Computed values

Sr2HfPbO6 (C2/m) by MACE-MPA-0 (machine-learned potential) (remark: without LO-TO splitting) => maximum zone-center phonon frequency (no LO-TO splitting) 708 cm^-1
PbSi2N4 (#122) by MACE-MPA-0 (machine-learned potential) (remark: without LO-TO splitting) => maximum zone-center phonon frequency (no LO-TO splitting) 721 cm^-1
TaRe (#65) by PET-OMat-S (machine-learned potential) (remark: without LO-TO splitting) => maximum zone-center phonon frequency (no LO-TO splitting) 196 cm^-1
chromium nitride (CrN) (#187) by GGA-PBE (remark: without LO-TO splitting) => maximum zone-center phonon frequency (no LO-TO splitting) 575 cm^-1 [experimental value: CrN (Fm-3m): highest zone-centre phonon 403 cm⁻¹ (film, 300 K, far-infrared ellipsometry)]
2H-silicon carbide (#186), -2% biaxial strain in the (11-20) plane by GFN1-xTB (tight binding) (remark: without LO-TO splitting) => maximum zone-center phonon frequency (no LO-TO splitting) 760 cm^-1 [experimental value: unstrained SiC (3C (zinc blende), F-43m): highest zone-centre phonon 797.5 cm⁻¹ (292 K, FTIR reflectance)]
MoSSe, two-dimensional structure, +2.4% uniaxial strain along a shortest lattice vector by PET-OMAD-S (machine-learned potential) (remark: without LO-TO splitting) => maximum zone-center phonon frequency (no LO-TO splitting) 428 cm^-1
copper aluminum ditelluride (CuAlTe2) (#156) by DFT-LDA (remark: without LO-TO splitting) => maximum zone-center phonon frequency (no LO-TO splitting) 359 cm^-1
HfZrN2 (P-6m2) by PET-OMAD-S (machine-learned potential) (remark: without LO-TO splitting) => maximum zone-center phonon frequency (no LO-TO splitting) 636 cm^-1
Ge5Si (#189) by GGA-PBE (remark: without LO-TO splitting) => maximum zone-center phonon frequency (no LO-TO splitting) 435 cm^-1
Cs3AuSe (P63/mmc) by PET-OMAD-S (machine-learned potential) (remark: without LO-TO splitting) => maximum zone-center phonon frequency (no LO-TO splitting) 149 cm^-1
NbP (I41md), -3% biaxial strain in the (110) plane by PET-OMat-S (machine-learned potential) (remark: without LO-TO splitting) => maximum zone-center phonon frequency (no LO-TO splitting) 428 cm^-1 [experimental value: unstrained NbP (non-centrosymmetric body-centred tetragonal (NbAs type), I41md): highest zone-centre phonon 389.2 cm⁻¹ (single crystal, 300 K, polarized micro-Raman)]
AgCuNiSn (#216) by GGA-PBE (remark: without LO-TO splitting) => maximum zone-center phonon frequency (no LO-TO splitting) 168 cm^-1
CuAu-ordered GaAlN2 (P-4m2) by MACE-MPA-0+D3(BJ) (machine-learned potential) (remark: without LO-TO splitting) => maximum zone-center phonon frequency (no LO-TO splitting) 712 cm^-1
hcp zinc (#194), +1.5% biaxial strain in the (11-20) plane by GGA-PBEsol (remark: without LO-TO splitting) => maximum zone-center phonon frequency (no LO-TO splitting) 147 cm^-1 [experimental value: unstrained Zn (hcp, P63/mmc): highest zone-centre phonon 4.57 THz (80 K, Γ3+ mode)]
TiSiO4 (Cmmm), -0.8% biaxial strain in the (001) plane by GGA-PBE (remark: without LO-TO splitting) => maximum zone-center phonon frequency (no LO-TO splitting) 842 cm^-1
cesium auride (CsAu) (#221), -2.25% uniaxial strain along [111] by DFT-LDA (remark: without LO-TO splitting) => maximum zone-center phonon frequency (no LO-TO splitting) 77 cm^-1
2H-WSe2 (P63/mmc), +1.6% uniaxial strain along [1-100], other dimensions held by PBE+D3(BJ) (remark: without LO-TO splitting) => maximum zone-center phonon frequency (no LO-TO splitting) 305 cm^-1 [experimental value: unstrained WSe2 (P63/mmc): highest zone-centre phonon 310 cm⁻¹ (resonant Raman scattering)]
BaBe3O4 (#190) by MACE-MPA-0 (machine-learned potential) (remark: without LO-TO splitting) => maximum zone-center phonon frequency (no LO-TO splitting) 875 cm^-1
pyrochlore indium disilicate, at 6 GPa by GGA-PBEsol (remark: without LO-TO splitting) => maximum zone-center phonon frequency (no LO-TO splitting) 848 cm^-1 [experimental value: In2Si2O7 (C2/m) at ambient pressure: highest zone-centre phonon 1175 cm⁻¹ (infrared spectroscopy)]
CdZnSSe (#160), -1% biaxial strain in the (0001) plane by PET-OMat-S (machine-learned potential) (remark: without LO-TO splitting) => maximum zone-center phonon frequency (no LO-TO splitting) 263 cm^-1
SnSi5C3Ge3 (#8) by SevenNet-0 (machine-learned potential) (remark: without LO-TO splitting) => maximum zone-center phonon frequency (no LO-TO splitting) 726 cm^-1
Ni6BSn2 (#189) by MACE-MPA-0 (machine-learned potential) (remark: without LO-TO splitting) => maximum zone-center phonon frequency (no LO-TO splitting) 494 cm^-1
Mg3Zn4O7 (R3m), R3m order with 29% unlike pairs by MACE-MPA-0 (machine-learned potential) (remark: without LO-TO splitting) => maximum zone-center phonon frequency (no LO-TO splitting) 573 cm^-1
TaWMoS6, two-dimensional structure by PET-OMAD-S (machine-learned potential) (remark: without LO-TO splitting) => maximum zone-center phonon frequency (no LO-TO splitting) 434 cm^-1
AgFeC2O6 (#148) by PET-OMat-S (machine-learned potential) (remark: not the ground state; without LO-TO splitting) => maximum zone-center phonon frequency (no LO-TO splitting) 1354 cm^-1
ordered AlP0.5As0.5 (#160) by DFT-LDA (remark: without LO-TO splitting) => maximum zone-center phonon frequency (no LO-TO splitting) 424 cm^-1
HCdSeCl (P63mc) by GGA-PBE (remark: without LO-TO splitting) => maximum zone-center phonon frequency (no LO-TO splitting) 2318 cm^-1
α-sodium molybdate by r²SCAN (remark: without LO-TO splitting) => maximum zone-center phonon frequency (no LO-TO splitting) 910 cm^-1 [experimental value: highest zone-centre phonon 888 cm⁻¹ (cubic spinel, powder, 300 K, Raman spectroscopy)]
GeSi5 (#156), +0.75% biaxial strain in the (0001) plane by optB88-vdW (remark: without LO-TO splitting) => maximum zone-center phonon frequency (no LO-TO splitting) 489 cm^-1
InScO3 (P63/mmc), on the lattice of InGaO3 by PET-OMat-S (machine-learned potential) (remark: without LO-TO splitting) => maximum zone-center phonon frequency (no LO-TO splitting) 729 cm^-1
ScTaO4 (P-4m2) by GGA-PBEsol (remark: without LO-TO splitting) => maximum zone-center phonon frequency (no LO-TO splitting) 682 cm^-1
MgCuZn4O6 (P3m1) by MACE-MPA-0 (machine-learned potential) (remark: without LO-TO splitting) => maximum zone-center phonon frequency (no LO-TO splitting) 533 cm^-1